Simulation summary

According to PBEsol, PtHfSi (No. 216) has a volume per atom of 18.3 Å3/atom. Measurements on PtHfSi (Pnma) find a volume of 15.91 Å³/atom (diffraction).
At the PBEsol level, AuInO (No. 111) (remark: without LO-TO splitting) shows a highest Γ-point phonon frequency of 576 cm⁻¹.
At the PBE level, LuAlO3 (No. 156) shows a static relative permittivity of 10.7. Experiment gives LuAlO3 (orthorhombic, Pnma) a static permittivity of 12 (film, accumulation capacitance).
According to r2SCAN, Ti2LaBaO6 (No. 225) (+1.12% [001]/[110] shear strain) has a density of electronic states g(E) within roughly 0.2 eV on either side of the Fermi level of 0.271 states/eV per atom, an energy relative to the unstrained structure of 0.507 meV atom⁻¹ and a tangential stress of 1.166 GPa.
According to LDA (VWN), NbRu2Al (P4/mmm) (+6.75% shear strain between [110] and [001]) has a density of electronic states g(E) within roughly 0.2 eV on either side of the Fermi level of 0.331 states/eV per atom and a mean Fermi velocity ⟨vF⟩ of 4.259 10⁵ m/s.
At the r2SCAN level, TaNb2VSe8 (No. 65) (remark: doubtful: it includes the strain energy of another functional's geometry) shows a formation energy per atom of -0.78 eV/atom.
At the PBEsol level, PtCoSSe (No. 187) (remark: not the ground state) shows a theoretical electronic band gap of 0.00 eV.
At the PBEsol level, rutile magnesium fluoride (No. 136) (remark: doubtful) shows a volume per atom of 11.0 Å3/atom. As measured, it has a volume of 10.88 Å³/atom (diffraction).
At the PBEsol level, InAgB2C2 (No. 164) (at 3 GPa) shows a lattice parameter a of 2.802 Å, a length of lattice vector c of 9.455 Å, a ρ of 6.931 g cm⁻³ and an average nearest-neighbor distance ⟨dNN⟩ of 1.988 Å.
According to PBE, β-cobalt aluminide (at 2.5 GPa) has a density of electronic states g(E) within roughly 0.2 eV on either side of the Fermi level of 0.387 states/eV per atom.
At the MACE-MPA-0 (machine-learned potential) level, Au4Pd (No. 12) ((010)-plane biaxial strain: -3%) shows an energy relative to the unstrained structure of 12.91 meV atom⁻¹ and a mean in-plane stress (negative in compression) of -3.674 GPa.
At the B3LYP level, ordered Cd0.5Hg0.5S0.5Se0.5 (No. 156) ((0001)-plane biaxial strain: -2%) shows a theoretical electronic band gap of 1.01 eV.
According to r2SCAN, stannite CCdTS ((001)-plane biaxial strain: +1.2%) has a theoretical electronic band gap of 0.25 eV. In the lab, unstrained Cu2CdSnS4 (tetragonal, I-42m) shows a band gap of 1.4 eV.
According to PBE, rhombohedral CuScO2 (-1.2% uniaxial strain parallel to [0001]) (remark: doubtful) has a σ_uniaxial (tensile > 0) of -3.467 GPa.
According to r2SCAN, Cu5Au3Sb8 (No. 164) ((0001)-plane biaxial strain: +1%) has a density of electronic states g(E) within roughly 0.4 eV on either side of the Fermi level of 0.419 states/eV per atom, an energy relative to the unstrained structure of 1.769 meV atom⁻¹ and a mean in-plane stress (negative in compression) of 1.397 GPa.
According to PBEsol, spinel Rh2MgO4 has a theoretical electronic band gap of 1.04 eV.
According to PBEsol, ordered K0.5Li0.5TaO3 (No. 146) (+3% uniaxial strain parallel to [0001]) has an average lateral strain of -0.502 %.
At the PBEsol level, PdPtSe4 (No. 14) (-0.8% uniaxial strain parallel to [001]) shows an energy relative to the unstrained structure of 0.809 meV atom⁻¹ and a σ_uniaxial (tensile > 0) of -1.425 GPa.
According to PBE, Pt5Ga3 (Cmmm) has a longest Pt–neighbour distance in the first coordination sphere of 3.130 Å.
According to PET-OMAD-S (machine-learned potential), Sn3Nb5 (No. 140) has a Hill shear modulus of 80.48 GPa, a VRH Young's modulus of 206.1 GPa, an elastic stiffness constant C11 of 298.7 GPa, an elastic stiffness constant C12 of 119.2 GPa, an elastic stiffness constant C13 of 89.92 GPa and an elastic stiffness constant C33 of 231.5 GPa.
According to PET-OMat-S (machine-learned potential), a free-standing 2D crystal of tin monoselenide (SnSe) has a lowest optical phonon frequency at Γ (imaginary shown as negative) of 45.20 cm⁻¹.
According to PBEsol, ordered In0.5GaAl0.5O3 (No. 146) ((0001)-plane biaxial strain: -1.2%) has an out-of-plane strain normal to (0001) of 0.938 %.
At the r2SCAN level, half-Heusler FeVSb shows a bulk modulus K of 175 GPa.
According to PBEsol+U, Mn2BiSbO6 (No. 146) (FM) has a volume per atom of 12.3 Å3/atom.